[HSEsol] Al2GaScO6 (R3), +3% biaxial strain parallel to (0001): computed band gap = 5.17 eV
[DFT-PBE] Sr4SSe3 (R-3m), +0.5% uniaxial strain along [11-20]: computed band gap = 2.24 eV
[GW (G₀W₀@PBE)] PtCs2C2 (P-3m1): computed band gap = 1.68 eV
[revPBE] BiSc3O6 (R3), [0001] axis strained uniaxially by +1.5%: computed band gap = 3.18 eV
[DFT-PBEsol] Sc3BN4 (Pm), at 6 GPa: computed band gap = 0.73 eV
[DFT-PBEsol] α-lithium metaborate, at 6 GPa (remark: doubtful): computed band gap = 5.90 eV [measured: LiBO2 (P21/c) at ambient pressure: optical gap = 7.56 eV (vacuum-UV transmission cutoff)]
[HSEsol] Al2BiLaO6 (P4_2/mcm): computed band gap = 3.94 eV
[revTPSS] Al3Ga2ScN6 (Cm): computed band gap = 3.09 eV
[HSE03] MgCdZnO3 (Cm), +3% shear strain between [010] and [001]: computed band gap = 2.18 eV
[LAK] InTa2C (P6_3/mmc): computed band gap = 0.00 eV
[BLYP] Al2Zr4CN (P-3m1): computed band gap = 0.00 eV
[mBJ] ordered Al0.5Ga0.5N (P3m1): computed band gap = 3.79 eV